Simulation summary

When the neutral V_Mo defect in TiNb2MoN4 (Pmm2) (32-atom cell) is calculated with PBEsol, the electronic DOS in a window of about ±0.4 eV centered on the Fermi energy is 0.288 states/eV per atom.
When In2Ga2Al2Sb5As (Pm) is calculated with PBEsol, the formation energy from the elements is -0.11 eV atom⁻¹.
When the Te_Cl defect in monoclinic KO3Cl (1 in 8) is calculated with PBEsol, the total spin moment ms of the cell is 1 Bohr magnetons and the maximum site-projected spin moment is 0.224 Bohr magnetons.
When the (10-10) surface plane of HfN (hafnium(III) nitride) (P6_3/mmc) (10.9 Å film) is calculated with PBE, the γ_surf is 2.03 J/m2.
Measurements on bulk SiC (cubic, F-43m) find a smallest direct gap of 6.0 eV (300 K). When the (100) surface plane of SiC (carborundum) (C2/m) (19.9 Å film) is calculated with HSE06, the computed min. direct gap is 1.657 eV.
When Re2CrMoO12 (I4/mmm) is calculated with PET-OMAD-S (machine-learned potential), the Debye characteristic temperature from elastic data is 657.1 K.
We ran PBE on a slab model of the (110) surface of NiPt (about 12 Å thick ({100} on the underlying cubic axes), with Si for the outermost Pt) and found that its vacuum work function is 4.53 eV.
We ran PBE on the (010) surface plane of V2HfTa2C5 (Imm2) (8.8 Å film) and found that its avg. NN distance rNN is 2.107 angstrom, its extent of the slab's atomic coordinates along the surface normal is 6.789 angstrom and its shortest interatomic distance d_min is 1.974 angstrom.
We ran PBEsol on the (111) surface plane of L12 Ni3Fe (Pm-3m) (4.1 Å film) and found that its electronic DOS in a window of about ±0.2 eV centered on the Fermi energy is 1.236 states/eV per atom, its spin polarisation in the vicinity of the Fermi level is -66.90 % and its maximum site-projected spin moment is 2.909 Bohr magnetons.
When the (11-20) surface plane of In2GaP2Sb (P3m1) (6.4 Å film) is calculated with PBE, the ionization potential (IP) is 5.02 eV.
In experiments on GaAs (F-43m), the ionisation energy is 5.68 eV ((001) face, 4x6 reconstruction, work function plus Fermi level position). When the (001) surface plane of SC16 gallium monoarsenide (7.1 Å film) is calculated with PBE, the ionization potential (IP) is 5.23 eV.
When the (010) surface plane of CdHg2Zn3Se6 (Cm) (19.0 Å film) is calculated with PBEsol+D3, the electron affinity χ is 4.90 eV.
When bulk SiO2 (phase not stated) is measured, the band gap is 9.0 eV (300 K). When the (110) surface plane of SiO2 (silicon(IV) oxide) (C222_1) (4.3 Å film) is calculated with HSE06@PBE, the computed energy band gap is 7.47 eV.
We ran SevenNet-l3i5 (machine-learned potential) on the (11-20) surface plane of rhombohedral tetraaluminium tricarbide (8.3 Å film) and found that its γ_surf is 1.78 J/m2.
When MgS (Fm-3m) is measured, the formation enthalpy is -84.39 kcal/mol, or -1.83 eV/atom (298 K). We ran PBEsol on rock-salt magnesium monosulfide and found that its formation energy from the elements is -1.49 eV atom⁻¹.
When the (11-20) surface plane of millerite (nickel sulphide) (R3m) (4.7 Å film) is calculated with optB86b-vdW (remark: doubtful: it includes the strain energy of another functional's geometry), the γ_surf is 0.97 J/m2.
When the Bi_Hf defect (4-fold site) in Hf2SnSiO8 (I-4m2) (1 in 4) is calculated with B3LYP, the computed HOMO-LUMO energy gap ΔEHL is 0.000 eV.
We ran PET-OMat-S+D3(BJ) (machine-learned potential) on SeS2 (selenium disulphide) (C2) and found that its volume is 23.7 Å3/atom.
We ran PET-OMAD-S (machine-learned potential) on the (001) surface plane of Ca2Sn (dicalcium stannide) (Pnma) (4.8 Å film) and found that its γ_surf is 0.71 J/m2.
We ran PET-OMat-S (machine-learned potential) on the (11-20) surface plane of Na5Cl4Br (R-3m) (4.0 Å film) and found that its γ_surf is 0.25 J/m2.
When the neutral V_Ta defect (site 2 of 2) in Ta4MnS8 (P6_3/mmc) (26-atom cell, from the pure elements) is calculated with PBE, the E_form is 4.59 eV.
When a 2D slab of Ga2TeSe (P3m1) (1 layer) is calculated with r²SCAN (remark: doubtful), the ionization potential (IP) is 5.72 eV.
Experimentally, CdF2 (Fm-3m) has an ionisation energy of 11.7 eV (photoemission threshold, Ar-sputtered and annealed surface, UPS). When the (111) surface of fluorite CdF2 (Fm-3m) (6.2 Å film) is calculated with WC, the ionization potential (IP) is 8.22 eV.
When Ga6AlAs7 (Cm) is calculated with HSE06@PBE, the computed max. energy gap near EF is 1.377 eV and the computed HOMO-LUMO energy gap ΔEHL is 1.377 eV.
When In4GaP3As2 (R3m) is calculated with PBEsol, the a is 4.155 angstrom, the c-axis lattice parameter is 51.06 angstrom, the ρ is 5.037 g cm⁻³, the avg. NN distance rNN is 2.527 angstrom and the shortest interatomic distance d_min is 2.449 angstrom.
When Ge2BiSbTe5 (Cm) is calculated with LAK (remark: doubtful: the gap is so narrow that the bands may be crossed or inverted), the computed energy band gap is 0.04 eV.
We ran PBE on the (100) surface plane of orthorhombic tungsten monophosphide (11.5 Å film) and found that its avg. NN distance rNN is 2.461 angstrom, its extent of the slab's atomic coordinates along the surface normal is 10.37 angstrom and its shortest interatomic distance d_min is 2.426 angstrom.
When the (11-20) surface plane of In2AlSb3 (P3m1) (4.5 Å film) is calculated with PBEsol, the avg. NN distance rNN is 2.705 angstrom, the extent of the slab's atomic coordinates along the surface normal is 3.043 angstrom and the shortest interatomic distance d_min is 2.620 angstrom.
In experiments on bulk InGaP2 (alloy, F-43m), the band gap is 1.9 eV (295 K). When the (11-20) surface of InGaP2 (P3m1) (10.0 Å film) is calculated with LAK, the computed energy band gap is 1.96 eV.
We ran HSE06 on the neutral P_Al defect (next to 2 As and 2 P) in Al5P4As (Cm) (30-atom cell) and found that its computed max. energy gap near EF is 1.294 eV and its computed HOMO-LUMO energy gap ΔEHL is 0.452 eV.
When the neutral H_i defect in alpha-tin(II) oxide (under -0.75% of biaxial strain in the (001) plane, 32-atom cell, O-rich) is calculated with LDA (remark: doubtful: it includes the strain energy of another functional's geometry), the E_form is 0.93 eV.
Experiment gives Ni (Fm-3m) a bulk modulus of 186 GPa (300 K). When Ni (nickel) is calculated with PBEsol, the bulk modulus B0 is 231 GPa.